DFT results

Q: What does r2SCAN meta-GGA give for AgIn3As2S2 in P-4m2?
A: The magnetization M is 0.00 μB/atom.

Task: estimate the r2SCAN meta-GGA result for Ti3NbAl2 in P-3m1 (remark: the magnetic order is undecided).
Answer: magnetization M 0.02 μB/atom

Task: estimate the r2SCAN meta-GGA result for Y2MoO6 in I-42m.
Answer: E_form -3.13 eV/atom

Q: What does r2SCAN meta-GGA give for Ni5P4 in P6_3mc?
A: The volume is 11.9 Å^3/atom.
When it is measured, the volume is 12.20 Å³/atom (293 K, diffraction).